Relaxed structures from a DFT study of Pd on Li's site in LiNbO3 (R3c)

They can include metastable forms and reference structures, such as a clean host or a free molecule. Learned potentials proposed many of the starting structures, and made any amorphous part.

A periodic cell (Li15Nb16O48Pd, charge -1), relaxed in r2SCAN with forces of up to 0.20 eV/Å left:
80
Lattice="-5.1376 -8.8986 0 -10.2753 0 0 -5.1376 -2.9662 -9.2559" pbc="T T T"
Li -15.458 -11.828 -9.222
Li -12.802 -7.468 -9.223
Li -7.681 -7.36 -9.229
Nb -12.761 -10.473 -8.602
Nb -18.014 -10.386 -8.535
Nb -15.368 -5.954 -8.507
Nb -10.236 -5.916 -8.544
O -14.507 -10.588 -7.665
O -14.407 -7.357 -7.655
O -9.267 -7.301 -7.673
O -11.929 -6.154 -7.677
O -11.861 -2.839 -7.654
O -9.391 -10.54 -7.63
O -17.297 -8.86 -7.648
O -12.172 -8.906 -7.64
O -6.791 -6.121 -7.644
O -14.691 -4.464 -7.562
O -9.579 -4.402 -7.625
O -6.797 -2.893 -7.5
Li -15.388 -8.927 -6.946
Li -10.283 -8.896 -6.915
Li -12.8 -4.474 -6.92
Li -7.708 -4.498 -6.866
Nb -10.233 -2.897 -6.265
Nb -12.845 -7.448 -6.237
Nb -7.688 -7.426 -6.226
Nb -5.138 -2.978 -6.235
O -8.705 -8.778 -5.364
O -11.159 -7.608 -5.359
O -13.499 -5.888 -5.366
O -8.381 -5.872 -5.351
O -11.254 -4.314 -5.369
O -13.725 -3.129 -5.354
O -16.075 -10.304 -5.337
O -10.948 -10.328 -5.33
O -13.848 -8.776 -5.307
O -16.301 -7.589 -5.335
O -6.111 -4.333 -5.315
O -8.601 -3.137 -5.317
Li -15.392 -5.927 -4.661
Li -12.826 -10.366 -4.619
Li -7.7 -10.359 -4.621
Li -10.269 -5.939 -4.62
Nb -12.762 -4.415 -3.974
Nb -15.414 -8.886 -3.854
Nb -10.273 -8.901 -3.921
Nb -7.71 -4.432 -3.916
O -6.927 -9.038 -3.173
O -9.59 -7.353 -3.062
O -14.697 -7.305 -3.074
O -6.697 -5.789 -3.072
O -4.223 -4.566 -3.08
O -12.164 -2.879 -3.067
O -11.954 -9.086 -3.047
O -11.854 -5.803 -3.049
O -9.376 -4.638 -3.021
O -7.008 -2.899 -3.022
O -9.298 -1.391 -3.026
O -4.143 -1.356 -3.025
Li -7.712 -7.324 -2.379
Li -12.806 -7.421 -2.31
Li -10.289 -3.024 -2.291
Li -5.098 -2.919 -2.297
Nb -5.046 -5.782 -1.7
Nb -10.281 -5.964 -1.577
Nb -7.683 -1.503 -1.595
Nb -2.555 -1.394 -1.617
O -6.235 -6.995 -0.768
O -5.787 -4.302 -0.773
O -11.156 -2.015 -0.798
Pd -5.553 -8.931 -0.728
O -13.487 -8.831 -0.746
O -8.541 -8.815 -0.727
O -11.3 -7.327 -0.732
O -13.732 -6.089 -0.714
O -8.639 -6.107 -0.688
O -10.964 -4.488 -0.656
O -8.659 -2.864 -0.687
O -3.545 -2.785 -0.699
O -6.033 -1.623 -0.686

A periodic cell (Li37Nb38O114Pd, charge +1, atomic moments summing to 1.9 μB), relaxed in r2SCAN with forces of up to 0.11 eV/Å left:
190
Lattice="7.7065 10.3818 4.6279 12.8441 -1.4831 -4.6279 -5.1376 11.8649 -4.6279" pbc="T T T"
Pd 7.707 10.382 -9.164
O 8.41 8.917 -7.656
O 6.087 10.502 -7.656
O 8.621 11.723 -7.655
Li 5.123 8.886 -6.933
Li 10.292 8.891 -6.933
Li 7.705 13.362 -6.936
Nb 10.287 5.928 -6.226
Nb 2.559 10.371 -6.227
Nb 7.706 10.379 -6.181
Nb 10.271 14.842 -6.226
O 12.158 3.045 -5.367
O 9.28 4.569 -5.358
O 6.815 5.752 -5.362
O 11.953 5.76 -5.353
O 4.457 7.473 -5.362
O 9.592 7.473 -5.365
O 1.579 9.012 -5.354
O 11.848 9.02 -5.361
O -0.874 10.194 -5.365
O 4.245 10.201 -5.364
O 1.886 11.923 -5.358
O 12.16 11.924 -5.364
O 4.142 13.466 -5.364
O 9.281 13.467 -5.364
O 6.811 14.649 -5.36
O 11.95 14.651 -5.356
O 9.584 16.371 -5.354
O 11.833 17.904 -5.366
O 6.719 9.008 -5.347
O 9.387 10.212 -5.346
O 7.012 11.92 -5.348
Li 10.276 2.976 -4.622
Li 2.571 7.412 -4.616
Li 7.71 7.406 -4.611
Li 12.845 7.418 -4.616
Li 0.009 11.857 -4.623
Li 5.128 11.865 -4.612
Li 10.281 11.872 -4.611
Li 7.703 16.313 -4.616
Li 12.834 16.309 -4.623
Nb 10.211 0.039 -3.936
Nb 12.846 4.449 -3.916
Nb 7.71 4.45 -3.923
Nb -0.001 8.895 -3.916
Nb 5.128 8.896 -3.912
Nb 10.28 8.891 -3.912
Nb 2.568 13.341 -3.923
Nb 12.838 13.349 -3.923
Nb -2.502 13.381 -3.936
Nb 7.709 13.354 -3.912
Nb 15.408 17.719 -3.936
Nb 10.272 17.798 -3.916
O 6.027 4.271 -3.051
O 13.834 11.981 -3.05
O 16.301 13.165 -3.051
O 8.57 -0.159 -3.047
O 5.821 1.543 -3.05
O 10.961 1.537 -3.047
O 3.556 3.084 -3.045
O 8.7 3.085 -3.048
O 13.844 3.083 -3.047
O 11.169 4.263 -3.045
O 3.253 5.988 -3.048
O 8.391 5.987 -3.047
O 13.529 5.988 -3.046
O 0.991 7.534 -3.046
O 6.128 7.536 -3.045
O 11.267 7.527 -3.046
O -1.683 8.712 -3.047
O 3.454 8.721 -3.047
O 8.6 8.716 -3.047
O 13.735 8.718 -3.049
O 0.678 10.439 -3.045
O 5.818 10.437 -3.047
O 10.958 10.436 -3.045
O 16.099 10.435 -3.046
O -1.581 11.983 -3.047
O 3.559 11.984 -3.047
O 8.7 11.986 -3.046
O 0.89 13.166 -3.049
O 6.031 13.167 -3.046
O 11.168 13.169 -3.047
O -1.852 14.901 -3.046
O 3.256 14.887 -3.05
O 8.395 14.891 -3.046
O 13.527 14.889 -3.048
O 0.995 16.432 -3.05
O 6.129 16.432 -3.048
O 11.271 16.438 -3.045
O 16.4 16.397 -3.046
O 3.461 17.62 -3.047
O 8.598 17.618 -3.047
O 13.737 17.619 -3.048
O 10.957 19.344 -3.047
Li 7.694 1.495 -2.295
Li -0.001 5.947 -2.307
Li 5.138 5.936 -2.307
Li 10.275 5.928 -2.306
Li 15.399 5.922 -2.307
Li 2.566 10.382 -2.306
Li 7.706 10.38 -2.303
Li 12.84 10.378 -2.308
Li 0.018 14.833 -2.295
Li 5.142 14.827 -2.308
Li 10.277 14.831 -2.306
Li 15.407 14.812 -2.295
Li 7.72 19.272 -2.307
Nb 0.027 3.023 -1.649
Nb 5.151 2.981 -1.624
Nb 10.274 2.964 -1.606
Nb 2.565 7.417 -1.607
Nb 7.703 7.416 -1.605
Nb 12.843 7.41 -1.607
Nb 17.918 7.409 -1.649
Nb -0.001 11.864 -1.606
Nb 5.139 11.865 -1.604
Nb 10.274 11.861 -1.604
Nb 15.392 11.868 -1.623
Nb 2.575 16.292 -1.624
Nb 7.71 16.314 -1.606
Nb 12.844 16.313 -1.606
Nb 5.173 20.709 -1.649
O 1.969 0.075 -0.8
O 19.501 10.565 -0.798
O 1.647 20.505 -0.795
O 4.162 1.61 -0.728
O 1.672 2.792 -0.726
O 6.815 2.791 -0.734
O 4.449 4.507 -0.74
O 9.587 4.505 -0.732
O 6.71 6.048 -0.737
O 11.851 6.046 -0.736
O 1.572 6.052 -0.732
O 4.24 7.234 -0.736
O 9.381 7.234 -0.732
O 14.52 7.234 -0.731
O 1.88 8.958 -0.737
O 7.024 8.956 -0.733
O 12.165 8.953 -0.738
O 17.296 8.952 -0.729
O 4.141 10.502 -0.734
O 9.28 10.502 -0.733
O 14.421 10.496 -0.74
O 1.676 11.691 -0.731
O 6.813 11.684 -0.732
O 11.955 11.685 -0.736
O 17.073 11.698 -0.727
O 4.452 13.409 -0.738
O 9.594 13.406 -0.734
O 14.725 13.405 -0.736
O 1.576 14.947 -0.735
O 11.854 14.947 -0.732
O 6.712 14.955 -0.737
O 4.247 16.139 -0.738
O 9.386 16.138 -0.735
O 1.883 17.836 -0.73
O 7.024 17.856 -0.732
O 4.15 19.4 -0.726
Li 2.568 4.462 0.01
Li 7.703 4.451 0.007
Li 5.137 8.897 -0.007
Li 10.277 8.898 -0.008
Li 15.402 8.891 0.009
Li 2.572 13.35 0.007
Li 7.705 13.349 -0.007
Li 12.845 13.343 0.007
Li 5.149 17.79 0.01
Nb 5.132 5.925 0.698
Nb 10.27 5.914 0.693
Nb 2.557 10.393 0.694
Nb 7.706 10.38 0.711
Nb 12.851 10.38 0.699
Nb 5.134 14.836 0.699
Nb 10.292 14.833 0.694
O 3.457 5.75 1.583
O 5.806 7.469 1.562
O 10.976 7.464 1.568
O 3.545 9.006 1.567
O 8.699 9.014 1.583
O 13.839 9.015 1.583
O 6.026 10.201 1.58
O 11.176 10.189 1.561
O 8.391 11.924 1.582
O 6.134 13.481 1.563
O 8.595 14.669 1.566
O 5.821 16.374 1.583
Li 7.688 7.42 2.296
Li 10.275 11.839 2.305
Li 5.154 11.873 2.304

A periodic cell (Li37Nb38O114Pd, charge +3), relaxed in r2SCAN with forces of up to 0.11 eV/Å left:
190
Lattice="7.7065 10.3818 4.6279 12.8441 -1.4831 -4.6279 -5.1376 11.8649 -4.6279" pbc="T T T"
Pd 7.705 10.382 -9.068
O 8.374 9.005 -7.806
O 6.178 10.492 -7.805
O 8.563 11.65 -7.806
Li 5.13 8.891 -6.977
Li 10.285 8.897 -6.978
Li 7.702 13.359 -6.976
Nb 10.297 5.948 -6.242
Nb 2.57 10.354 -6.242
Nb 7.705 10.382 -6.167
Nb 10.249 14.844 -6.242
O 12.156 3.008 -5.372
O 9.271 4.588 -5.377
O 6.806 5.746 -5.38
O 11.951 5.757 -5.36
O 4.453 7.477 -5.383
O 9.58 7.5 -5.408
O 1.576 9.018 -5.359
O 6.729 8.997 -5.39
O 11.848 9.018 -5.382
O -0.905 10.216 -5.372
O 4.273 10.2 -5.409
O 9.394 10.23 -5.391
O 1.905 11.923 -5.377
O 6.994 11.921 -5.391
O 12.171 11.921 -5.38
O 9.263 13.447 -5.409
O 4.139 13.479 -5.381
O 11.94 14.636 -5.377
O 6.816 14.652 -5.383
O 9.589 16.372 -5.359
O 11.866 17.924 -5.371
Li 10.279 3.023 -4.658
Li 0.045 11.833 -4.658
Li 12.792 16.291 -4.658
Li 2.565 7.409 -4.627
Li 7.708 7.401 -4.629
Li 12.851 7.417 -4.627
Li 5.122 11.871 -4.63
Li 10.286 11.876 -4.63
Li 7.7 16.321 -4.627
Nb 10.168 0.129 -4.024
Nb -2.406 13.375 -4.024
Nb 15.352 17.641 -4.024
Nb 12.85 4.449 -3.925
Nb 7.732 4.457 -3.948
Nb -0.006 8.892 -3.925
Nb 5.118 8.895 -3.929
Nb 10.285 8.885 -3.929
Nb 2.56 13.321 -3.948
Nb 7.711 13.366 -3.929
Nb 12.822 13.367 -3.948
Nb 10.27 17.805 -3.925
O 5.818 1.539 -3.063
O 10.971 1.542 -3.072
O 3.55 3.084 -3.064
O 8.702 3.081 -3.076
O 13.849 3.074 -3.068
O 6.022 4.268 -3.058
O 11.164 4.265 -3.068
O 3.246 5.99 -3.059
O 8.389 5.987 -3.065
O 13.529 5.982 -3.051
O 0.982 7.539 -3.051
O 6.13 7.542 -3.071
O 11.273 7.53 -3.059
O -1.696 8.716 -3.068
O 3.451 8.719 -3.059
O 8.599 8.717 -3.074
O 13.738 8.717 -3.059
O 0.678 10.445 -3.068
O 5.816 10.44 -3.074
O 10.953 10.438 -3.071
O 16.103 10.433 -3.064
O -1.584 11.974 -3.072
O 3.558 11.987 -3.066
O 8.7 11.989 -3.074
O 13.842 11.982 -3.058
O 0.884 13.17 -3.076
O 6.033 13.167 -3.071
O 11.169 13.173 -3.066
O 16.307 13.17 -3.063
O 3.252 14.897 -3.059
O 8.392 14.898 -3.058
O 13.529 14.895 -3.075
O 0.99 16.438 -3.064
O 6.131 16.44 -3.059
O 11.274 16.437 -3.068
O 3.462 17.63 -3.064
O 8.604 17.627 -3.051
O 13.728 17.631 -3.071
O 10.962 19.357 -3.068
O 8.619 -0.161 -3.048
O -1.884 14.863 -3.047
O 16.38 16.446 -3.048
Li 7.691 1.495 -2.301
Li 10.278 5.937 -2.326
Li 15.398 5.92 -2.328
Li -0.005 5.952 -2.328
Li 5.139 5.958 -2.322
Li 2.57 10.378 -2.326
Li 7.706 10.382 -2.326
Li 12.82 10.371 -2.322
Li 0.016 14.838 -2.301
Li 5.157 14.817 -2.322
Li 10.269 14.832 -2.326
Li 15.409 14.813 -2.301
Li 7.724 19.275 -2.328
Nb 0.055 3.03 -1.677
Nb 5.171 3.024 -1.672
Nb 17.897 7.432 -1.678
Nb 15.344 11.866 -1.672
Nb 2.601 16.255 -1.672
Nb 5.164 20.683 -1.678
Nb 10.28 2.968 -1.621
Nb 2.564 7.411 -1.611
Nb 7.702 7.424 -1.623
Nb 12.849 7.414 -1.612
Nb -0.002 11.859 -1.621
Nb 5.146 11.864 -1.623
Nb 10.269 11.857 -1.623
Nb 7.704 16.32 -1.612
Nb 12.839 16.318 -1.621
O 1.784 0.035 -0.759
O 4.13 1.568 -0.782
O 1.682 2.788 -0.756
O 6.798 2.786 -0.751
O 1.558 6.049 -0.75
O 6.696 6.061 -0.751
O 14.533 7.226 -0.751
O 7.02 8.961 -0.754
O 17.295 8.963 -0.756
O 19.627 10.428 -0.76
O 9.279 10.499 -0.754
O 6.819 11.688 -0.755
O 11.952 11.67 -0.751
O 17.127 11.694 -0.782
O 4.468 13.417 -0.751
O 14.737 13.395 -0.75
O 1.58 14.965 -0.751
O 1.859 17.885 -0.782
O 7.026 17.873 -0.75
O 4.14 19.397 -0.756
O 1.706 20.683 -0.76
O 4.442 4.491 -0.737
O 9.586 4.51 -0.743
O 11.852 6.054 -0.743
O 4.237 7.234 -0.733
O 9.379 7.234 -0.75
O 1.884 8.956 -0.743
O 12.167 8.952 -0.732
O 4.142 10.508 -0.75
O 14.44 10.502 -0.737
O 1.681 11.691 -0.744
O 9.596 13.406 -0.75
O 11.851 14.946 -0.743
O 6.714 14.961 -0.732
O 9.381 16.138 -0.743
O 4.235 16.155 -0.737
Li 2.557 4.482 -0.003
Li 7.688 4.461 -0.027
Li 5.144 8.91 -0.04
Li 10.262 8.9 -0.04
Li 15.39 8.875 -0.003
Li 7.711 13.338 -0.041
Li 12.842 13.329 -0.027
Li 2.586 13.358 -0.027
Li 5.169 17.791 -0.003
Nb 5.14 5.94 0.702
Nb 10.264 5.904 0.669
Nb 2.547 10.405 0.669
Nb 7.705 10.382 0.689
Nb 12.834 10.381 0.701
Nb 5.141 14.824 0.702
Nb 10.303 14.837 0.669
O 3.458 5.736 1.575
O 5.827 7.474 1.593
O 10.96 7.473 1.569
O 3.559 9.018 1.569
O 8.7 9.017 1.553
O 13.853 9.028 1.575
O 6.025 10.206 1.553
O 11.163 10.211 1.593
O 8.392 11.926 1.553
O 6.126 13.463 1.593
O 8.597 14.656 1.569
O 5.805 16.383 1.575
Li 7.713 7.428 2.233
Li 5.142 11.853 2.232
Li 10.262 11.867 2.23

A periodic cell (Li37Nb38O114Pd, charge -1), relaxed in r2SCAN with forces of up to 0.10 eV/Å left:
190
Lattice="7.7065 10.3818 4.6279 12.8441 -1.4831 -4.6279 -5.1376 11.8649 -4.6279" pbc="T T T"
O 8.417 8.916 -7.603
O 6.083 10.499 -7.603
O 8.62 11.727 -7.604
Li 5.13 8.885 -6.918
Li 10.292 8.896 -6.918
Li 7.701 13.362 -6.919
Nb 7.707 10.381 -6.255
Nb 10.275 5.928 -6.236
Nb 2.567 10.384 -6.236
Nb 10.279 14.831 -6.237
O 12.192 3.049 -5.373
O 9.29 4.559 -5.362
O 6.823 5.764 -5.363
O 11.952 5.76 -5.361
O 4.458 7.473 -5.357
O 9.593 7.466 -5.351
O 1.581 9.015 -5.362
O 11.85 9.022 -5.357
O -0.884 10.166 -5.372
O 1.873 11.922 -5.363
O 12.148 11.926 -5.365
O 4.149 13.457 -5.364
O 9.289 13.472 -5.351
O 6.812 14.651 -5.356
O 11.958 14.664 -5.362
O 9.589 16.37 -5.363
O 11.817 17.935 -5.372
O 6.715 9.025 -5.345
O 4.238 10.207 -5.349
O 9.376 10.201 -5.344
O 7.029 11.918 -5.345
Li 10.292 2.957 -4.625
Li 2.574 7.422 -4.62
Li 7.708 7.421 -4.609
Li 12.838 7.416 -4.62
Li -0.014 11.857 -4.624
Li 5.143 11.862 -4.609
Li 10.271 11.863 -4.609
Li 7.712 16.308 -4.621
Li 12.846 16.334 -4.626
Nb 10.269 -0.02 -3.894
Nb 12.843 4.437 -3.933
Nb 7.715 4.453 -3.925
Nb -0.007 8.904 -3.931
Nb 5.148 8.903 -3.92
Nb 10.267 8.904 -3.92
Nb 2.569 13.338 -3.925
Nb 7.707 13.337 -3.921
Nb -2.584 13.36 -3.896
Nb 12.836 13.353 -3.925
Nb 10.289 17.802 -3.933
Nb 15.434 17.801 -3.893
O 6.036 4.289 -3.055
O 3.261 5.998 -3.057
O 13.522 5.991 -3.055
O 0.999 7.54 -3.055
O 13.725 8.72 -3.058
O 3.561 11.98 -3.051
O 13.816 11.98 -3.055
O 11.164 13.171 -3.051
O 16.305 13.165 -3.05
O 3.268 14.873 -3.055
O 6.136 16.423 -3.057
O 8.603 17.61 -3.056
O 8.572 -0.167 -3.046
O 5.82 1.542 -3.05
O 10.955 1.533 -3.032
O 3.57 3.1 -3.047
O 8.698 3.087 -3.044
O 13.841 3.084 -3.045
O 11.168 4.263 -3.049
O 8.396 5.992 -3.05
O 6.134 7.539 -3.036
O 11.261 7.534 -3.05
O -1.678 8.717 -3.046
O 3.465 8.726 -3.05
O 8.597 8.725 -3.035
O 0.679 10.441 -3.048
O 5.829 10.438 -3.035
O 10.955 10.44 -3.036
O 16.08 10.44 -3.048
O -1.58 11.991 -3.033
O 8.695 11.98 -3.035
O 0.893 13.169 -3.046
O 6.032 13.164 -3.037
O -1.862 14.903 -3.046
O 8.396 14.882 -3.05
O 13.529 14.887 -3.044
O 0.997 16.435 -3.05
O 11.275 16.438 -3.048
O 16.41 16.404 -3.046
O 3.47 17.604 -3.048
O 13.746 17.618 -3.032
O 10.96 19.342 -3.044
Li 7.701 1.488 -2.305
Li 5.141 5.941 -2.305
Li 10.276 5.926 -2.31
Li 15.397 5.924 -2.304
Li 0.003 5.951 -2.303
Li 2.566 10.384 -2.31
Li 7.707 10.382 -2.262
Li 12.835 10.378 -2.306
Li 0.009 14.833 -2.306
Li 5.147 14.824 -2.306
Li 10.282 14.833 -2.31
Li 15.413 14.822 -2.306
Li 7.726 19.267 -2.305
Nb 0.042 2.984 -1.655
Nb 17.951 7.446 -1.653
Nb 5.138 20.718 -1.651
Nb 5.158 2.978 -1.605
Nb 10.274 2.957 -1.611
Nb 2.568 7.425 -1.615
Nb 7.708 7.428 -1.595
Nb 12.838 7.408 -1.616
Nb -0.007 11.871 -1.611
Nb 5.148 11.858 -1.596
Nb 10.264 11.858 -1.595
Nb 15.391 11.876 -1.606
Nb 2.571 16.289 -1.606
Nb 7.718 16.311 -1.616
Nb 12.854 16.317 -1.611
O 2.128 0.114 -0.771
O 19.375 10.695 -0.772
O 1.607 20.334 -0.769
O 4.197 1.648 -0.697
O 1.687 2.801 -0.714
O 6.84 2.801 -0.741
O 4.455 4.527 -0.745
O 9.592 4.503 -0.734
O 11.852 6.039 -0.741
O 1.59 6.061 -0.732
O 6.72 6.05 -0.733
O 4.246 7.247 -0.744
O 9.395 7.224 -0.742
O 14.507 7.245 -0.731
O 1.875 8.962 -0.74
O 7.045 8.956 -0.704
O 12.153 8.952 -0.746
O 17.278 8.961 -0.714
O 4.125 10.499 -0.745
O 9.272 10.521 -0.704
O 14.402 10.492 -0.746
O 1.671 11.689 -0.733
O 6.803 11.67 -0.705
O 11.951 11.693 -0.732
O 17.018 11.711 -0.693
O 4.449 13.403 -0.734
O 9.599 13.424 -0.744
O 14.704 13.423 -0.742
O 1.575 14.921 -0.742
O 6.722 14.947 -0.746
O 11.856 14.954 -0.733
O 4.264 16.126 -0.745
O 9.395 16.143 -0.739
O 1.901 17.783 -0.694
O 7.025 17.841 -0.733
O 4.154 19.385 -0.714
Li 2.581 4.459 0.013
Li 7.714 4.452 0.014
Li 5.135 8.904 -0.018
Li 10.273 8.894 -0.015
Li 15.398 8.903 0.013
Li 2.568 13.341 0.014
Li 7.714 13.349 -0.018
Li 12.839 13.353 0.014
Li 5.144 17.783 0.013
Nb 5.135 5.93 0.697
Nb 10.279 5.916 0.696
Nb 2.556 10.386 0.697
Nb 12.85 10.379 0.696
Nb 5.138 14.836 0.696
Nb 10.287 14.84 0.697
Nb 7.705 10.382 0.804
O 5.811 7.48 1.548
O 8.736 8.92 1.494
O 5.916 10.223 1.482
O 11.169 10.187 1.547
O 8.462 12.008 1.486
O 6.143 13.476 1.546
O 3.459 5.759 1.579
O 10.993 7.451 1.576
O 3.528 9.001 1.578
O 13.833 9.012 1.579
O 8.601 14.691 1.576
O 5.83 16.371 1.58
Li 7.681 7.354 2.322
Li 5.099 11.921 2.32
Li 10.342 11.868 2.32
Pd 7.689 10.387 3.605

A periodic cell (Li37Nb38O114Pd, atomic moments summing to 1 μB), relaxed in r2SCAN:
190
Lattice="7.7065 10.3818 4.6279 12.8441 -1.4831 -4.6279 -5.1376 11.8649 -4.6279" pbc="T T T"
O 8.383 8.951 -7.652
O 8.585 11.747 -7.627
O 5.929 10.508 -7.38
Li 5.082 8.842 -6.869
Li 10.278 8.901 -6.925
Li 7.701 13.374 -6.91
Nb 10.285 5.937 -6.228
Nb 2.568 10.394 -6.233
Nb 7.673 10.37 -6.19
Nb 10.272 14.833 -6.23
O 12.159 3.055 -5.37
O 9.288 4.572 -5.358
O 6.821 5.761 -5.359
O 11.955 5.767 -5.354
O 4.467 7.478 -5.355
O 9.589 7.476 -5.359
O 1.581 9.02 -5.357
O 11.847 9.026 -5.357
O -0.852 10.178 -5.369
O 1.879 11.932 -5.358
O 12.154 11.93 -5.361
O 4.149 13.46 -5.357
O 9.283 13.472 -5.351
O 6.814 14.649 -5.354
O 11.951 14.658 -5.361
O 9.584 16.37 -5.358
O 11.828 17.904 -5.366
O 6.74 8.997 -5.286
O 4.209 10.194 -5.309
O 9.372 10.203 -5.341
O 7.033 11.922 -5.308
Pd 12.777 -1.405 -4.614
Li 10.276 2.957 -4.614
Li 2.573 7.423 -4.617
Li 7.715 7.402 -4.59
Li 12.841 7.424 -4.614
Li -0.002 11.864 -4.618
Li 5.139 11.863 -4.62
Li 10.271 11.866 -4.611
Li 7.705 16.312 -4.616
Li 12.838 16.316 -4.619
Nb 10.286 -0.046 -3.888
Nb 7.713 4.449 -3.92
Nb 12.844 4.449 -3.918
Nb 0.004 8.906 -3.923
Nb 5.134 8.895 -3.893
Nb 10.268 8.904 -3.915
Nb 2.567 13.347 -3.922
Nb 12.837 13.349 -3.919
Nb -2.567 13.363 -3.92
Nb 7.708 13.35 -3.904
Nb 10.27 17.8 -3.919
Nb 15.416 17.763 -3.93
O 8.568 -0.171 -3.058
O 6.033 4.286 -3.051
O 13.824 11.986 -3.055
O 8.593 17.616 -3.05
O 5.822 1.549 -3.045
O 10.965 1.522 -3.042
O 3.56 3.091 -3.039
O 8.702 3.088 -3.043
O 13.837 3.087 -3.044
O 11.17 4.265 -3.043
O 3.256 5.991 -3.043
O 8.392 5.993 -3.042
O 13.528 5.994 -3.05
O 0.996 7.538 -3.046
O 6.123 7.528 -3.019
O 11.266 7.537 -3.047
O -1.677 8.721 -3.045
O 3.454 8.716 -3.031
O 8.599 8.72 -3.03
O 13.733 8.724 -3.049
O 0.68 10.445 -3.037
O 5.819 10.436 -3.025
O 10.956 10.443 -3.04
O 16.095 10.443 -3.041
O -1.596 11.994 -3.032
O 3.556 11.991 -3.037
O 8.699 11.989 -3.03
O 0.89 13.172 -3.044
O 6.031 13.175 -3.03
O 11.164 13.177 -3.042
O 16.298 13.172 -3.044
O -1.873 14.896 -3.05
O 3.255 14.89 -3.046
O 8.399 14.895 -3.041
O 13.527 14.896 -3.045
O 0.993 16.435 -3.045
O 6.13 16.429 -3.047
O 11.269 16.441 -3.042
O 16.399 16.419 -3.045
O 3.463 17.624 -3.044
O 13.736 17.627 -3.043
O 10.948 19.334 -3.03
Li 7.706 1.487 -2.308
Li 5.137 5.934 -2.296
Li 10.276 5.931 -2.306
Li 15.396 5.924 -2.305
Li -0.002 5.956 -2.308
Li 2.566 10.385 -2.301
Li 7.707 10.384 -2.288
Li 12.84 10.384 -2.307
Li 0.003 14.835 -2.303
Li 5.138 14.832 -2.303
Li 10.278 14.837 -2.301
Li 15.409 14.824 -2.295
Li 7.73 19.271 -2.303
Nb 0.023 3.029 -1.653
Nb 5.157 2.979 -1.607
Nb 10.277 2.954 -1.61
Nb 2.561 7.421 -1.601
Nb 7.705 7.416 -1.596
Nb 12.84 7.415 -1.608
Nb 17.921 7.413 -1.64
Nb -0.007 11.871 -1.607
Nb 5.136 11.872 -1.599
Nb 10.276 11.866 -1.598
Nb 15.41 11.874 -1.597
Nb 2.568 16.304 -1.616
Nb 7.711 16.316 -1.605
Nb 12.854 16.316 -1.608
Nb 5.188 20.726 -1.648
O 2.116 0.086 -0.807
O 19.426 10.623 -0.816
O 1.635 20.495 -0.799
O 4.185 1.648 -0.691
O 1.668 2.795 -0.723
O 6.833 2.802 -0.733
O 4.452 4.522 -0.741
O 9.596 4.501 -0.73
O 1.574 6.05 -0.731
O 6.716 6.048 -0.725
O 11.851 6.045 -0.74
O 4.238 7.239 -0.73
O 9.386 7.234 -0.726
O 14.517 7.241 -0.729
O 17.289 8.947 -0.703
O 1.876 8.962 -0.73
O 7.027 8.957 -0.718
O 12.161 8.957 -0.744
O 4.139 10.507 -0.727
O 9.279 10.509 -0.723
O 14.408 10.494 -0.746
O 1.672 11.694 -0.725
O 6.809 11.688 -0.721
O 11.957 11.697 -0.735
O 17.037 11.7 -0.694
O 4.444 13.415 -0.732
O 9.592 13.412 -0.728
O 14.717 13.422 -0.733
O 1.575 14.951 -0.734
O 6.711 14.957 -0.738
O 11.854 14.955 -0.727
O 4.248 16.146 -0.738
O 9.389 16.143 -0.73
O 1.886 17.839 -0.722
O 7.024 17.852 -0.728
O 4.15 19.421 -0.714
Li 2.572 4.455 0.013
Li 7.713 4.453 0.013
Li 5.134 8.901 0
Li 10.278 8.9 -0.006
Li 15.402 8.91 0.021
Li 2.565 13.355 0.017
Li 7.704 13.354 -0.005
Li 12.846 13.352 0.015
Li 5.144 17.805 0.011
Nb 5.129 5.926 0.701
Nb 10.276 5.917 0.698
Nb 2.557 10.4 0.701
Nb 7.704 10.382 0.723
Nb 12.863 10.384 0.696
Nb 5.127 14.847 0.7
Nb 10.296 14.837 0.699
O 11.179 10.187 1.536
O 3.454 5.754 1.583
O 5.805 7.475 1.561
O 10.989 7.462 1.562
O 3.544 9.01 1.572
O 8.702 9.019 1.591
O 13.832 9.014 1.583
O 6.022 10.213 1.59
O 8.394 11.927 1.588
O 6.133 13.49 1.55
O 8.593 14.677 1.567
O 5.821 16.384 1.582
Li 7.688 7.422 2.311
Li 10.303 11.841 2.318
Li 5.137 11.9 2.329
